According to r²SCAN, La<sub>3</sub>ZnN<sub>2</sub> in P6<sub>3</sub>/mmc (wavelength: 633, thickness: 10) has a lowest principal plasma energy of 0.87 eV, an intermediate-to-maximum principal plasma frequency ratio of 0.89, a spectral reflectance at 633 nm of 27 %, a plasmonic figure of merit −ε′/ε″ at 633 nm of 0.00, a L* value of 60 and an a* value of 0.00. According to r²SCAN, with independent particles, Re3CoOs in Cmcm (gap: HSE06, wavelength: 365, period: 100, width: 30, height: 150) has a real part of the film's complex refractive index at 365 nm of 3.92 and an imaginary part of the film's refractive index at 365 nm of 3.77. At the rev-vdW-DF2 level, LiMg<sub>2</sub>SbP in Cmcm shows a calculated density of 3.05 g/cm^3, an energy relative to the most stable decomposition products of 89 meV atom⁻¹ and a DOS(E<sub>F</sub>) of 0.09 per eV per atom. According to r²SCAN, MgBe<sub>2</sub>Se<sub>3</sub> in Cc has a bulk modulus B of 67 GPa. At the strained cells' levels (r²SCAN, without spin-orbit coupling) level, Tl2InGaTe4 in P4/nbm (temperature: 600, bands: hse06, carriers: electrons, doping: 19) shows an electron deformation potential of 1.5 eV. According to HSE06, NaBi3Ge2As6O24 in P-3 has a mean atomic volume of 12 Å^3/atom. At the phonons alone in r²SCAN, at 300 K level, BaMo2O6 in Fm-3m (spin-orbit: if heavy) shows a phonon contribution to the electrical resistivity at 300 K at the r2SCAN level, with any spin-orbit coupling (SOC) correction included of 9.89 μΩ·cm and a conduction-electron mean free path at 300 K calculated with r2SCAN plus any correction for spin-orbit interaction of 15.1 nm. At the PBEsol level, the (211) face of YPd<sub>3</sub>O<sub>4</sub> in Pm-3n shows a work function Φ of 4.9 eV. According to r²SCAN, the (001) surface of Rb2CdZn2GeTe6 in C2/c has an E<sub>vac</sub> − E<sub>VBM</sub> of 4.4 eV. When SrTa2O6 (Pnma) is measured, the volume is 13.12 Å³/atom (diffraction). At the r²SCAN level, SrTa<sub>2</sub>O<sub>6</sub> in P4/mmm shows a mean atomic volume of 14 Å^3/atom. At the r²SCANh level, LiSr<sub>2</sub>Al(CN<sub>2</sub>)<sub>4</sub> in I-42m shows a calculated band gap of 4.4 eV. According to HSE06, Nd<sub>2</sub>Zr<sub>3</sub>O<sub>9</sub> in P-1 (remark: 4f levels left out) has a calculated E<sub>g</sub> (direct) of 5.55 eV and a calculated band gap including spin-orbit coupling of 5.42 eV. At the r²SCAN level, CaZr3N4 in Pm-3m shows a lowest principal plasma energy of 6.17 eV, an intermediate-to-maximum principal plasma frequency ratio of 1, a fraction of incident solar radiation absorbed by a flat surface of 38 %, a luminous transmittance in daylight (10 nm film) of 88 %, a plasmonic figure of merit −ε′/ε″ at 633 nm of 2.05 and a spectral reflectance at 633 nm of 69 %. According to r²SCAN+rVV10, Nd14Bi6O15 in Immm has a formation energy per atom of -2.9 eV/atom. According to HSE06, MgZr<sub>3</sub>N<sub>2</sub>Cl<sub>6</sub> in P3m1 has a calculated band gap of 0.0 eV. At the LDA level, SrAlSn in P6<sub>3</sub>mc shows a magnetization M of 0.0 μ_B/atom.